Computed values

We ran PBEsol+SOC on the calcium manganese tungsten oxide CaMnWO6 (P312) and found that its largest spin moment on one atom is 2.698 μB and its largest orbital moment on one atom, in size is 0.022 μB.
We ran HSE06 on the chromium mercury oxide CrHgO2 (R-3m) (up-down-up-down spin configuration) and found that its largest spin moment on one atom is 2.421 μB.
We ran r²SCAN+rVV10 on monoclinic sodium nickel oxide ((001) in-plane biaxial strain of -0.75%) and found that its largest spin moment on one atom is 0.841 μB. In the lab, unstrained NaNiO2 (monoclinic Jahn-Teller distorted layered structure, C2/m) shows an ordered moment of 1 μB (powder, for Ni, neutron diffraction).
When Mn3Si2Te6 (P-31c) is calculated with HSEsol (remark: not the ground state), the largest spin moment on one atom is 4.517 μB. When it is measured, the ordered moment is 4.55 μB (for Mn, neutron diffraction).